Computed values

Al2Cr3NbC2 in P3m1, No. 156 | HISS | V/N: 11.5 Å³/atom
NiRuF6 in P312, -1% uniaxial strain along [1-100] | DFT (r2SCAN) | V/N: 11.6 Å³/atom
Sc5RbTe8 in C2/m, No. 12, -1% uniaxial strain along [100] | MACE-MPA-0+D3(BJ) (machine-learned potential) | V/N: 30.1 Å³/atom
cubic barium silicide, +1.5% biaxial strain in the (001) plane | DFT (r2SCAN) | V/N: 25.9 Å³/atom; vs experiment: unstrained BaSi2 (P-3m1): volume = 25.20 Å³/atom (diffraction)
C8H4As2 in P2_1/c, No. 14 | rVV10 | V/N: 14.7 Å³/atom
IrTa2 in I4/mmm, No. 139, -2% uniaxial strain along [001] | MS2 | V/N: 16.4 Å³/atom
IrLi2AgH6 in P-3m1, No. 164, +1% biaxial strain in the (0001) plane | vdW-DF2 | V/N: 11.9 Å³/atom
BaSeP2O8 in C2/m, No. 12 | DFT (PBEsol) | V/N: 13.9 Å³/atom
Nb5TaP6 in R3, No. 146 | DFT (PBEsol) | V/N: 18.8 Å³/atom
NbAs2 in C2/m, -3% biaxial strain in the (100) plane | DFT (LDA) | V/N: 16.7 Å³/atom; vs experiment: unstrained NbAs2 (C2/m): volume = 18.01 Å³/atom (295 K, diffraction)
NiCoFe2Ge8 in Immm, No. 71, +0.8% biaxial strain in the (010) plane | DFT (PBEsol) | V/N: 16.7 Å³/atom
half-Heusler NiYSb | SevenNet-0 (machine-learned potential) | V/N: 21.5 Å³/atom; vs experiment: volume = 20.96 Å³/atom (diffraction)
BaZrN2 in R-3m, +0.8% biaxial strain in the (10-10) plane | MACE-MPA-0 (machine-learned potential) | V/N: 16.3 Å³/atom
PbGa3Zn6Sr3Ge2 in Fmm2, No. 42 | DFT (r2SCAN) | V/N: 21.1 Å³/atom
CuNa4I5 in R-3m, No. 166 | DFT (r2SCAN) | V/N: 31.1 Å³/atom
Hg4Sr2Ba in Immm, No. 71 | DFT (PBEsol) | V/N: 31.6 Å³/atom
Ge2HfZrO6 in Pm, No. 6 | hybrid DFT (HSE06) | V/N: 14.1 Å³/atom
Nb2TaAs3 in Immm, No. 71, at 3 GPa | PET-OMat-S (machine-learned potential) | V/N: 18.2 Å³/atom
AgCuAl2Se4 in Pmm2 | r2SCAN+D4 | V/N: 22.7 Å³/atom
MoW3Te8 in Cm | r2SCAN+D3(BJ) | V/N: 26.0 Å³/atom
GeClBr in C2/m, No. 12 | r2SCAN+rVV10 | V/N: 28.8 Å³/atom
CrPt3 in I4/mmm, spins alternating (100) planes | DFT (PBEsol) | V/N: 14.4 Å³/atom; vs experiment: CrPt3 (Pm-3m): volume = 14.52 Å³/atom (diffraction)
W2SnTe4Se2 in P3m1 | r2SCAN+rVV10 | V/N: 26.5 Å³/atom
diindium trioxide in C2/m, No. 12, at 2 GPa | PET-OMAD-S (machine-learned potential) | V/N: 12.1 Å³/atom; vs experiment: In2O3 (R-3c) at ambient pressure: volume = 12.61 Å³/atom (diffraction)
WMn3O6 in R-3, No. 148 | DFT (PBEsol) (remark: not the ground state) | V/N: 11.7 Å³/atom; vs experiment: volume = 11.96 Å³/atom (diffraction)
TiCaN2 in I4_1/amd, No. 141 | DFT (PBEsol) | V/N: 11.5 Å³/atom; vs experiment: TiCaN2 (Pmmn): volume = 13.41 Å³/atom (293 K, diffraction)
IrRh4La2As3 in P-4m2, No. 115 | DFT (r2SCAN) | V/N: 18.7 Å³/atom
AlGaBP3 in Cm, No. 8 | DFT (PBEsol) | V/N: 17.0 Å³/atom
NiFe2 in Immm, No. 71 | MACE-MPA-0 (machine-learned potential) | V/N: 11.5 Å³/atom
SeOCl2 in P21/m, at 2 GPa | BLYP+D3 | V/N: 21.4 Å³/atom
Ru2Fe in I4/mmm, No. 139 | DFT (PBEsol) | V/N: 12.5 Å³/atom
Pb2CuO2Cl2 in I4/mmm | r2SCAN+rVV10 | V/N: 17.9 Å³/atom